First-principles data

ordered Mg$_{0.5}$Zn$_{0.5}$SnO$_3$ (space group R3), bismuth-on-tin substitution (BiSn) (site 2 of 2), 1 in 8 / RPBE (remark: doubtful: it includes the strain energy of another functional's geometry) / energy of substitution 2.47 eV
ordered Sb$_2$S$_{1.5}$Te$_{1.5}$, chlorine-on-sulfur substitution (ClS) (5-fold site) in a sheet, 1 in 6 / MACE-MPA-0 (machine-learned potential) / energy of substitution -0.84 eV
TaSnS$_2$ (space group P6$_3$/mmc) / PBEsol / theoretical bandgap 0.00 eV [lab value: band gap 0 eV (a metal, no gap)]
ordered Ga$_{0.6}$Al$_{0.4}$Sb (space group Cm) / PBEsol / unit cell dimension a 7.498 angstrom / lattice parameter b 4.356 angstrom / c-axis length 17.83 angstrom / theoretical density 5.019 g/cm3 / average nearest-neighbor distance 2.649 angstrom / Ga–neighbour distance averaged over the 4 closest atoms 2.652 angstrom
(001) Zn$_2$As$_3$I surface (space group C2/c), 3.9 Å film / HSE06@PBE / electron affinity 3.62 eV
alpha-SnO (space group P4/nmm), Sb substituting for Sn, 1 in 16 / PBE+D3(BJ) / energy of substitution 1.05 eV
KCl / PBE / one-third of the trace of the high-frequency dielectric tensor 2.292 / direction-averaged n(0) 1.514 / optical anisotropy Δn (n$_e$ − n$_o$) 0.000 [lab value: electronic permittivity 2.13 (rock-salt, square of optical refractive index), refractive index 1.4896 (at 600 nm)]
(100) ordered Zr$_{0.5}$Ti$_{0.5}$GeSi surface (space group C2), 6.6 Å film / r²SCAN / surface energy per unit area 1.58 J m-2
ordered NaAuTe$_{0.5}$Se$_{0.5}$ (space group Amm2) / PBE / volume per atom 26.3 Å³/atom
(100) CoAuSi$_2$ surface (space group Pmn2$_1$), 5.3 Å film / vdW-DF-cx / electronic density of states near the Fermi level (within about 0.2 eV) 0.496 states/eV per atom
(0001) corundum-type In$_2$O$_3$ surface (space group R$\bar{3}$c), 12.3 Å film / HSE06@PBE / theoretical bandgap 2.59 eV [lab value: bulk In2O3 (corundum type, R-3c): band gap 3.0 eV (approximate)]
GeSiO4 (space group C2), N substituting for O (site 2 of 5), 1 in 24 / r²SCAN+rVV10 / M$_{tot}$ per cell 1 Bohr magnetons / largest local magnetic moment (spin contribution) 0.543 Bohr magnetons
PbSiCS (space group R3m), freestanding sheet, 1 layer / revPBE+D3(BJ)+SOC (remark: doubtful: the differences between the cells may be largely numerical noise or rounding) / CBM effective mass 0.24 m_0
MgCd2Zn2S5 (space group R3m) / r²SCAN / unit cell dimension a 3.974 angstrom / c-axis length 49.23 angstrom
TiGeSi (space group Fdd2), (010) surface, 4.3 Å film / PBEsol / electron work function 4.20 eV
(10$\bar{1}$0) ordered Zr$_{0.5}$Ti$_{0.5}$N surface (space group R$\bar{3}$m), 5.3 Å film / LDA / electronic density of states near the Fermi level (within about 0.2 eV) 0.595 states/eV per atom
As$_4$S$_2$OSe$_3$, freestanding sheet / LDA (remark: doubtful) / electron affinity 4.49 eV
MoCoSi (space group F$\bar{4}$3m) / revPBE / largest local magnetic moment (spin contribution) 0.091 Bohr magnetons
ordered Cs$_{0.75}$K$_{0.25}$Cl$_{0.5}$I$_{0.5}$ (space group I4/mmm) / r²SCAN (remark: doubtful: the cell and its end members may not have kept one structure) / energy of mixing ΔE$_{mix}$ (reference states: K$_2$ClI and Cs$_2$ClI, both in space group P4/mmm) 21.62 meV/atom
CdZn4Se3Te2 (space group R3m) / PET-OMAD-S+D3(BJ) (machine-learned potential) (remark: without LO-TO splitting) / highest phonon wavenumber at q = 0 (without LO–TO splitting) 241 cm⁻¹
(11$\bar{2}$0) ordered Cd$_{0.5}$Hg$_{0.5}$Te surface (space group R3m), 4.7 Å film / PBE / average nearest-neighbor distance 2.788 angstrom / height difference between the highest and lowest nuclei in the film 2.864 angstrom / min. internuclear distance 2.788 angstrom
MgPbTi$_2$O$_6$ (space group I4mm) / MACE-MPA-0 (machine-learned potential) / highest phonon frequency at q = 0 for the cell used in the calculation 817.5 cm⁻¹
InGaSe2, neutral Se vacancy (next to 1 Ga and 2 In) in a sheet, 48-atom cell / r²SCAN / theoretical largest energy gap near the Fermi level 1.696 eV / theoretical HOMO-LUMO energy gap ΔE$_{HL}$ 1.696 eV
(110) MoNi surface (space group P4/mmm), 9.2 Å film / PBEsol / average nearest-neighbor distance 2.524 angstrom / height difference between the highest and lowest nuclei in the film 7.282 angstrom / min. internuclear distance 2.485 angstrom
monoclinic HfO2 (space group P21/c), (010) surface, 10.4 Å film / RPBE / valence band maximum below the vacuum level 3.53 eV
(010) M'-YTaO$_4$ surface, 16.6 Å film / PBEsol / theoretical minimum direct energy gap 4.133 eV [lab value: bulk YTaO4 (C2/c): optical gap 5.0 eV (single crystal, absorption edge from Tauc plots of polarized transmittance)]
InAl3 (space group Pmmm), (110) surface, 9.6 Å film / PBE (remark: doubtful) / electronic density of states near the Fermi level (within about 0.2 eV) 0.332 states/eV per atom
(001) B31 NiSi surface, 5.6 Å film / PET-OMAD-S (machine-learned potential) / surface energy per unit area 1.94 J m-2
Ir$_4$Pd (space group C2/m) / PBE / min. internuclear distance 2.702 angstrom
InGa$_2$Al$_3$N$_6$ (space group P3m1) / PBE / unit cell dimension a 3.223 angstrom / c-axis length 15.81 angstrom
ordered W$_{0.5}$Mo$_{0.5}$SSe (space group Cm), freestanding sheet, 1 layer / vdW-DF (remark: doubtful) / CBM effective mass 0.55 m_0
(10$\bar{1}$0) CrFeSb$_2$ surface (space group P$\bar{3}$m1), 13.6 Å film / PET-OMat-S (machine-learned potential) / surface energy per unit area 1.02 J m-2